{"formula": "CoNb3S6", "sg": "P6322", "case": "-1.5% biaxial strain in the (0001) plane", "xc": "PBEsol", "perpendicular strain ε_⊥ along the (0001) normal [%]": 0.868}
{"formula": "PbSn2C3", "sg": "P3m1", "case": "-3% uniaxial strain along [0001]", "xc": "PBE+D3", "computed energy band gap [eV]": 0.82}
{"formula": "Ta7Fe6", "sg": "R-3m", "xc": "PBEsol", "unit cell dimension a [Å]": 4.891, "c-axis length [Å]": 26.61, "volumetric mass density [g/cm3]": 14.47, "mean NN distance [Å]": 2.541}
{"formula": "Co5Ni3SiGe3", "sg": "P3m1", "xc": "PET-OMat-S (machine-learned potential)", "atomic volume [A^3/atom]": 11.5}
{"formula": "SnSi11", "sg": "R3", "xc": "LDA", "C33 [GPa]": 203.0, "C44 [GPa]": 44.60}
{"formula": "ordered Sc0.625Al0.375N", "sg": "R-3m", "case": "at 8 GPa", "xc": "r2SCAN+rVV10", "hole effective mass (harmonic mean over directions) [m₀]": 0.443}
{"formula": "PbSi5", "sg": "P3m1", "case": "+2.4% uniaxial strain along [0001]", "xc": "MACE-MPA-0 (machine-learned potential)", "ΔE vs. the undeformed cell [meV/atom]": 3.964, "axial stress under uniaxial loading (tensile positive) [GPa]": 2.210}
{"formula": "Cu2ZnSnS4", "sg": "I-4", "xc": "HSEsol", "computed minimum direct band gap [eV]": 1.239}
{"formula": "ScAs", "sg": "Fm-3m", "case": "at 16 GPa", "xc": "PBE", "density of states N(E) averaged over approximately E_F ± 0.2 eV [states/eV per atom]": 0.134}
{"formula": "ordered Sn0.75Si0.25C", "sg": "P-43m", "xc": "optB86b-vdW", "CBM effective mass [m₀]": 7.78}
{"formula": "TiMoC", "sg": "P3m1", "case": "+1.2% biaxial strain in the (10-10) plane", "xc": "PBE", "remark": "doubtful: the cells may differ in a second way, such as a distortion that only some of them made, so their differences needn't come from the stated change", "volumetric mass density [g/cm3]": 6.765, "mean NN distance [Å]": 2.102, "min. C–1NN distance [Å]": 2.099, "largest C–ligand distance in the first coordination shell [Å]": 2.135, "perpendicular strain ε_⊥ along the (10-10) normal [%]": -1.389}
{"formula": "MnAuNiIn", "sg": "F-43m", "xc": "PBEsol", "net magnetic moment μ [μB per atom]": 1.00}
{"formula": "SiSn", "sg": "Pmma", "case": "-1.6% biaxial strain in the (001) plane", "xc": "GFN1-xTB (tight binding)", "remark": "without LO-TO splitting", "maximum zone-center phonon frequency (no LO-TO splitting) [cm⁻¹]": 478}
{"formula": "Al2GeSiO7", "sg": "Cm", "xc": "r²SCAN", "remark": "doubtful", "hole effective mass (harmonic mean over directions) [m₀]": 1.963}
{"formula": "InNbO4", "sg": "Cmmm", "case": "+2% biaxial strain in the (001) plane, other dimensions held", "xc": "LDA", "CBM effective mass [m₀]": 0.55}
{"formula": "NbMoGa10", "sg": "R-3", "case": "on the lattice of NbMoAl10", "xc": "PBE", "computed energy band gap [eV]": 0.00}
{"formula": "W2Mo2S7Se", "sg": "P3m1", "case": "-1.5% biaxial strain in the (0001) plane, other dimensions held", "xc": "GFN1-xTB (tight binding)", "computed energy band gap [eV]": 1.25}
{"formula": "Zn3S2Se", "sg": "I-4m2", "xc": "PET-OMat-S (machine-learned potential)", "B_0 [GPa]": 64}
{"formula": "Zr6BSn2", "sg": "P-62m", "xc": "PET-OMat-S (machine-learned potential)", "B_0 [GPa]": 110}
{"formula": "β-SbO2", "sg": "C2/c", "case": "+1.5% uniaxial strain along [100]", "xc": "PET-OMAD-S+D3(BJ) (machine-learned potential)", "lowest zone-centre optic mode frequency (negative when imaginary) [cm⁻¹]": 77.78}
{"formula": "W3NbSi8", "sg": "P2/m", "xc": "MS2", "remark": "doubtful: it includes the strain energy of another functional's geometry", "heat of formation [eV per atom]": -0.23}
{"formula": "zinc-blende CdS", "case": "at 2 GPa", "xc": "PBE", "atomic volume [A^3/atom]": 25.6, "measured": "CdS (F-43m) at ambient pressure: volume 24.81 Å³/atom (diffraction)"}
{"formula": "InGa4BN6", "sg": "P3m1", "xc": "GFN1-xTB (tight binding)", "lowest zone-centre optic mode frequency (negative when imaginary) [cm⁻¹]": -78.74}
{"formula": "PSe", "sg": "P-3m1", "case": "+0.75% uniaxial strain along [11-20]", "xc": "PET-OMat-S+D3(BJ) (machine-learned potential)", "ΔE vs. the undeformed cell [meV/atom]": 0.167, "axial stress under uniaxial loading (tensile positive) [GPa]": 0.403}